Computed values

crystal, symmetry, case, method, volume [Å³/atom], experimental value
Cr1 K1 P2 S7, C2, -, PBE, 25, volume 23.16 Å³/atom (diffraction)
lead tin selenide (Pb4SnSe5), I4/mmm, uniaxially strained by -1.6% along [001], PBE, 29, -
Au2Na3Ag3Se4, Cm, -, PBE, 27, -
cubic BaZrO3, -, uniaxially strained by +1.2% along [111], LDA, 14, unstrained BaZrO3 (Pm-3m): volume 14.73 Å³/atom (diffraction)